| Formula | Space group | System | lab value | Theory | Remark | Result |
|---|---|---|---|---|---|---|
| HoVO4 | I4_1/amd | - | volume = 13.30 Å³/atom (diffraction) | MS2 | - | volume 13.0 Å³/atom |
| BaHgS2 | Pmc2_1 | - | a = 4.217, b = 14.409, c = 7.335 Å (296 K, diffraction, on the paper's own axes) | HSE06 | - | unit-cell parameter a 4.241 Å; cell parameter along the b axis 14.502 Å; unit-cell edge length c 7.404 Å |
| alpha-AgGaO2 | - | - | - | revPBE | - | modulus of elasticity in shear (isotropic) 44.2 GPa; aggregate Young's modulus 119 GPa; isotropic Poisson's ratio 0.342; C11 204 GPa; C12 75.7 GPa; C13 60.0 GPa |
| portlandite Ca(OH)2 | - | - | - | revPBE | the highest polar mode's | zone-centre transverse optical phonon frequency 3743 cm⁻¹ |
| wurtzite BeO | P6_3mc | - | a = 2.698, c = 4.38 Å (hexagonal) | BLYP | - | unit-cell parameter a 2.725 Å; unit-cell edge length c 4.429 Å |
| CsCl-type TlBr | Pm-3m | on the r2SCAN+rVV10 structure | band gap = 2.68 eV (CsCl type) | mBJ | - | theoretical energy band gap 2.78 eV |
| KAl3(SO4)2(OH)6 | R-3m | - | - | PBEsol | - | speed of sound for longitudinal waves 6.77 km/s; transverse sound velocity 4.23 km/s; Debye temperature 647 K |
| red bronze KMo3O9 | C2/m | on the r2SCAN structure | - | QSGW | - | theoretical minimum vertical gap between the valence and conduction bands 1.71 eV |